First-principles data

formula & symmetry & case & functional & remark & result & measured \\
\hline
ordered In₀.₅Al₀.₅As₀.₂₅Sb₀.₇₅ & #25 & under biaxial strain of +1.6% in the (100) plane & GGA-PBEsol & - & lowest optical-branch frequency at the BZ center (negative for an imaginary mode) 37.96 cm⁻¹ & - \\
ordered Hf₀.₅Ti₀.₅B₂ & #191 & uniaxially strained by +1.2% along [0001] & LAK & - & theoretical band-gap energy 0.00 eV & - \\
MnCoPt3Ni3 & P-4m2 & - & PET-OMat-S (machine-learned potential) & without LO-TO splitting & maximum zone-center phonon frequency (no LO-TO splitting) 242 cm⁻¹ & - \\
Ga2TeS & P4/mmm & - & r²SCAN & doubtful & density of states within about 0.2 eV of the Fermi energy 0.370 states/eV per atom; average v_F 7.244 10⁵ m/s & - \\
TaOS & #65 & under 6 GPa & GGA-PBE & - & a 6.709 Å; lattice parameter b 8.494 Å; c-axis length 3.181 Å; ρ 8.391 g/cc; mean NN distance 2.172 Å; shortest bond length from Ta to its first coordination sphere 2.041 Å & - \\
Zn₂La & #191 & under 2 GPa & GGA-PBEsol & - & dilatation ΔV/V -3.238 % & - \\
BN & #187 & ε_biax = +3% in the (0001) plane, all other strains zero & HSE06@PBE & - & theoretical band-gap energy 5.51 eV & unstrained BN (P-6m2): optical gap = 6.04 eV (deep-UV cryogenic micro-photoluminescence of the exciton) \\
Ti7V & P-6m2 & - & MEAM (force field) & - & VRH shear modulus G 42.28 GPa; Hill-averaged Young's modulus 112.8 GPa; C11 162.4 GPa; C12 93.38 GPa; C13 74.71 GPa; C33 209.8 GPa & - \\